1. Pt2Au13 (space group P-1): DFT-r2SCAN calculated band gap 0.00 eV
2. orthorhombic Ba₄InReO₈ (space group Cmmm): DFT-HSE06 calculated band gap 1.44 eV
3. orthorhombic K₇O₂I₃ (space group Cmmm): DFT-HSE06 calculated band gap 2.35 eV
4. rhombohedral BaLaSe₂ (space group R-3m): r²SCAN+rVV10 calculated band gap 0.00 eV
5. monoclinic Rb₂Cu₂AuBr₆ (space group C2/m): r²SCAN+rVV10 calculated band gap 0.00 eV
6. V2(OH)2BrCl (space group P3m1): DFT-HSE06 calculated band gap 3.76 eV
7. monoclinic AgMgGaTe₃ (space group Cm): DFT-HSE06 calculated band gap 1.06 eV
8. trigonal SrMg₂S₃ (space group P-3m1): DFT-HSE06 calculated band gap 3.53 eV
9. rhombohedral NaTl₂Sc₃F₁₂ (space group R-3m): DFT-HSE06 calculated band gap 6.52 eV
10. Eu2BiH (space group P4/nmm): DFT-HSE06 calculated band gap 0.28 eV
11. trigonal Ac₃ScP₂N₆ (space group P-3m1): DFT-HSE06 calculated band gap 1.89 eV
12. SrGa2As2 (space group P63/mmc): DFT-HSE06 calculated band gap 0.36 eV
13. hexagonal Cs₃Ga₂F₉ (space group P6₃/mmc): DFT-r2SCAN calculated band gap 7.03 eV
14. tetragonal Ca₂Pt₇AlP₃ (space group I-4m2): DFT-r2SCAN calculated band gap 0.00 eV
15. tetragonal AgCuZnSnSe₄ (space group I-4): DFT-HSE06 calculated band gap 0.79 eV [experimental value: AgCuZnSnSe4 (alloy, I-4): band gap = 1.12 eV (film)]
16. tetragonal NaBa₄CuO₄(CO₃)₂ (space group I-42m): DFT-HSE06 calculated band gap 2.80 eV